First-principles data

When CdCl2-type nickel iodide in R-3m is calculated with DFT-HSE06 (remark: in its own antiferromagnetic order), the magnetic moment is 0.00 Bohr magnetons per atom. We ran HSEsol on EuIn2As2 in P6_3/mmc and found that its magnetic moment is 1.40 Bohr magnetons per atom. In the lab, EuIn2As2 (P63/mmc) shows a saturation moment per atom of 1.38 μB (single crystal, in a saturating field, 2 K, magnetization isotherm). We ran r2SCAN+D3 on β-iron monoboride (remark: in its own antiferromagnetic order) and found that its magnetic moment is 0.00 Bohr magnetons per atom. In experiments on it, the saturation moment per atom is 0.56 μB (extrapolated to 0 K). When scheelite-type europium(II) tungstate is calculated with PBE+D3 (remark: D3 may have made this false), the magnetic moment is 1.17 Bohr magnetons per atom. When cubic lanthanum dihydride is calculated with RPBE, the magnetic moment is 0.00 Bohr magnetons per atom. We ran HSE06+D3 on cobalt monoboride in Pnma and found that its magnetic moment is 0.00 Bohr magnetons per atom. We ran PBE0 on uraninite (uranium dioxide) (remark: in its own antiferromagnetic order) and found that its magnetic moment is 0.00 Bohr magnetons per atom. When Sc3CrO6 in R-3 is calculated with r2SCAN+D4 (remark: in its own antiferromagnetic order), the magnetic moment is 0.00 Bohr magnetons per atom. When diiron phosphide in P-62m is calculated with rev-vdW-DF2, the magnetic moment is 0.97 Bohr magnetons per atom. In experiments on it, the saturation moment per atom is 0.98 μB (hexagonal). We ran revTPSS on C15 ZrCr2 in Fd-3m and found that its magnetic moment is 0.00 Bohr magnetons per atom. We ran SCAN on full-Heusler Rh2MnGe and found that its magnetic moment is 1.25 Bohr magnetons per atom. Measurements on it find a saturation moment per atom of 1.07 μB (L21, spontaneous magnetisation at 4.2 or 5 K). We ran r2SCAN0 on spinel iron chromium sulfide in Fd-3m and found that its magnetic moment is 0.29 Bohr magnetons per atom. Experimentally, it has a saturation moment per atom of 0.2686 μB (normal spinel, single crystal, 4.2 K, SQUID magnetometry). When half-Heusler MnNiSb is calculated with DFT-PBEsol, the magnetic moment is 1.33 Bohr magnetons per atom. Experiment gives it a saturation moment per atom of 1.33 μB (C1_b half-Heusler). When hcp cobalt is calculated with PBE0 (remark: in its own antiferromagnetic order), the magnetic moment is 0.00 Bohr magnetons per atom. When Co (P63/mmc) is measured, the saturation moment per atom is 1.7 μB (0 K). When C15 LuFe2 in Fd-3m is calculated with r2SCAN+D3, the magnetic moment is 1.23 Bohr magnetons per atom. As measured, it has a saturation moment per atom of 0.967 μB. When spinel cobalt chromite is calculated with HSE06+D3 (remark: D3 may have made this false), the magnetic moment is 0.43 Bohr magnetons per atom. In experiments on it, the saturation moment per atom is 0.0257 μB (spinel). When pyrite-type manganese disulfide is calculated with optB86b-vdW, the magnetic moment is 0.33 Bohr magnetons per atom. We ran optB88-vdW on BaMn2Sb2 in I4/mmm (remark: in its own antiferromagnetic order) and found that its magnetic moment is 0.00 Bohr magnetons per atom. We ran r2SCAN0 on NiWO4 in P2/c (remark: in its own antiferromagnetic order) and found that its magnetic moment is 0.00 Bohr magnetons per atom. We ran DFT-PBEsol on rock-salt thulium monotelluride in Fm-3m (4f electrons not frozen in the core) and found that its magnetic moment is 0.56 Bohr magnetons per atom. We ran rVV10 on ScOs2 in P6_3/mmc and found that its magnetic moment is 0.00 Bohr magnetons per atom. We ran r2SCAN+D4 on barium gadolinium niobate double perovskite in I4/m and found that its magnetic moment is 0.70 Bohr magnetons per atom. When barium manganite in P6_3mc is calculated with r2SCAN+D3 (remark: in its own antiferromagnetic order), the magnetic moment is 0.00 Bohr magnetons per atom. When FeAl2O4 in Fd-3m is calculated with revPBE (remark: in its own antiferromagnetic order), the magnetic moment is 0.00 Bohr magnetons per atom. We ran DFT-PBE on K3GdF6 in P2_1/c and found that its magnetic moment is 0.70 Bohr magnetons per atom. When Cs2AgF4 in Cmce is calculated with rev-vdW-DF2 (remark: in its own antiferromagnetic order), the magnetic moment is 0.00 Bohr magnetons per atom. In experiments on it, the saturation moment per atom is 0.1286 μB (saturation magnetization). When bcc iron is calculated with DFT-PBE, the magnetic moment is 2.17 Bohr magnetons per atom. Measurements on Fe (Im-3m) find a saturation moment per atom of 2.22 μB (magnetization). When CdI2-type titanium dichloride is calculated with optB86b-vdW (remark: in its own antiferromagnetic order), the magnetic moment is 0.00 Bohr magnetons per atom. We ran LAK on nine-layer rhombohedral barium ruthenate (remark: in its own antiferromagnetic order) and found that its magnetic moment is 0.00 Bohr magnetons per atom. Experiment gives BaRuO3 (3C cubic perovskite, Pm-3m) a saturation moment per atom of 0.16 μB. We ran vdW-DF2 on Fe2BP3O12 in P6_3/m (remark: in its own antiferromagnetic order) and found that its magnetic moment is 0.00 Bohr magnetons per atom. We ran OFR2 on TmPt2 in Fd-3m (remark: 4f moments left out) and found that its magnetic moment is 0.00 Bohr magnetons per atom. When CuSO4·5H2O in P-1 is calculated with revPBE (remark: it relaxed far from the starting structure), the magnetic moment is 0.05 Bohr magnetons per atom.